Calculated properties

* GeH3BCl5PSn in P21/m, at 1 GPa: LDA CBM effective mass 1.03 mₑ
* FeCo7 in Pmmm: SevenNet-0 (machine-learned potential) atomic volume 11 Å^3/atom
* W3S2Se2Te2 in P3m1, at 0.5 GPa: HSE06+D3 calculated minimum direct band gap 1.991 eV, direction-averaged hole mass mh (harmonic mean) 0.957 mₑ
* PbCd2SnSe4 in Fmmm: r2SCAN-L (remark: doubtful: it includes the strain energy of another functional's geometry) total-energy difference E − E(ordered Pmmm) -25.12 meV per atom
* alpha-CF4, at 6 GPa: rVV10 atomic volume 10 Å^3/atom; vs measured: CF4 (C2/c) at ambient pressure: volume = 13.28 Å³/atom (diffraction)
* Pd3AuSn6 in R-3m: PET-OMat-S (machine-learned potential) VRH shear modulus G 16.42 GPa, Hill Young's modulus EH 46.00 GPa, c11 93.19 GPa, c12 75.63 GPa, c13 59.44 GPa, c33 121.9 GPa
* Ba4Zr3TiO12 in P4/mmm, at 8 GPa: r2SCAN CBM effective mass 0.75 mₑ
* C10H2I2O2S2 in P21/c, at 3 GPa: r2SCAN+D3(BJ) lowest zone-centre optic mode frequency (negative when imaginary) 13.81 1/cm
* YPo in Fm-3m: PET-MAD-S 1.6 (machine-learned potential) (remark: without LO-TO splitting) ω_max(Γ) 139 1/cm
* Ga4B3P7 in R3: DD-r2SCANH calculated band gap 2.0 eV
* Sc4P2SbAsO16 in Immm, +1.2% uniaxial strain along [010]: r2SCAN calculated minimum direct band gap 1.579 eV
* cubic SrTiO3 in Pm-3m, +1.2% biaxial strain in the (111) plane: DD-r2SCANH calculated minimum direct band gap 4.005 eV; vs measured: unstrained SrTiO3 (cubic perovskite, Pm-3m): smallest direct gap = 3.77 eV (single crystal, 300 K, spectroscopic ellipsometry)
* IrSi in P21/c: r2SCAN calculated band gap 0.0 eV
* AgF2H in R-3m: PBEsol (remark: doubtful; without LO-TO splitting) ω_max(Γ) 1578 1/cm
* V6Cr2Mo3In in Immm, at 6 GPa: HSE06 atomic volume 13 Å^3/atom
* C8O4S2 in Pnnm: r2SCAN+D4 (remark: doubtful) CBM effective mass 2.69 mₑ
* CaFeSi2 in Cmcm, at 7.5 GPa: mTASK average DOS within approximately ±0.2 eV of the Fermi level 0.408 states/eV per atom, maximum spin magnetic moment on a single atom 2.172 μB
* Co6PtNi in C2/m, -1.2% uniaxial strain along [100]: HSE06 average DOS within approximately ±0.2 eV of the Fermi level 0.350 states/eV per atom, spin polarization P close to the Fermi level -44.68 %, maximum spin magnetic moment on a single atom 2.125 μB
* moganite (SiO2) in C2/c, +1.6% biaxial strain in the (010) plane: MACE-MPA-0 (machine-learned potential) atomic volume 14 Å^3/atom; vs measured: unstrained SiO2 (C2/c): volume = 12.67 Å³/atom (298 K, diffraction)
* PtAl4Ga in P4/mmm, on the lattice of PtAl4Si: HSE06 calculated band gap 0.0 eV
* FeCo2Pd in P4/mmm: PBEsol orbital moment m_orb of the most strongly magnetic element 0.049 μB
* HoTlSe2 in R-3m: WC total magnetic moment per atom 1.0 μ_B/atom
* Pb7Se3Te4 in R-3m, -0.8% uniaxial strain along [0001]: r2SCAN calculated band gap 0.9 eV
* Fe4Rh5Zn in P4/mmm: PBEsol+DMFT maximum long-time d-shell magnetic moment in the paramagnetic phase 2.866 μB, maximum instantaneous local moment of a d shell 3.019 μB